- α-caesium lead iodide, at 0.5 GPa: DFT-LDA calculated band gap 1.09 eV
- 3C-carborundum, +1.5% biaxial strain in the (111) plane: PET-OMAD-S (machine-learned potential) energy relative to the unstrained cell 7.871 meV/atom, mean in-plane stress, positive in tension 7.890 GPa
- Hf3TiO8 [P-4m2]: GW (G₀W₀@PBE) calculated smallest direct gap 3.912 eV
- GaAl6N7 [R3m, no. 160], +0.5% biaxial strain in the (0001) plane: GGA-PBEsol lattice constant a 3.123 Å, lattice constant c 53.18 Å, density 3.655 g/cm³, mean distance to the nearest neighbour 1.899 Å, shortest distance from N to its first shell of neighbours 1.887 Å, longest distance from N to its first shell of neighbours 1.955 Å
- V4C2AsCl [P-6m2, no. 187], on the lattice of Co4C2AsCl: r²SCAN density of states within about 0.2 eV of the Fermi level 0.685 states/eV per atom
- HgBiS2 [P3m1, no. 156]: rev-vdW-DF2 density 6.277 g/cm³, mean distance to the nearest neighbour 2.701 Å, lattice constant a 4.535 Å, lattice constant c 7.037 Å, mean distance from the Hg site to its 3 nearest neighbours 2.704 Å
- Ni3Ga2Sn2 [Cm, no. 8]: DFT-LDA volume 15.3 Å³ per atom
- W2NbS5Se, 2D slab: r2SCAN+rVV10 (remark: doubtful) work function 5.72 eV
- Ga2AlP3 [I-4m2, no. 119], on the lattice of Ga2AlAs3: r²SCAN bulk modulus 52 GPa
- simple cubic elemental tin: GGA-PBEsol volume 27.9 Å³ per atom [observed: Sn (I41/amd): volume = 27.06 Å³/atom (298 K, diffraction)]
- RuSi2 [Fm-3m, no. 225]: GGA-PBEsol density 5.856 g/cm³, mean distance to the nearest neighbour 2.437 Å, lattice constant a 5.629 Å, mean distance from the Ru site to its 8 nearest neighbours 2.437 Å
- Mn3Co2O5 [R-3m, no. 166]: GGA-PBE lattice constant a 3.116 Å, lattice constant c 36.13 Å, density 5.946 g/cm³, mean distance to the nearest neighbour 2.152 Å, shortest distance from Mn to its first shell of neighbours 2.128 Å, longest distance from Mn to its first shell of neighbours 2.225 Å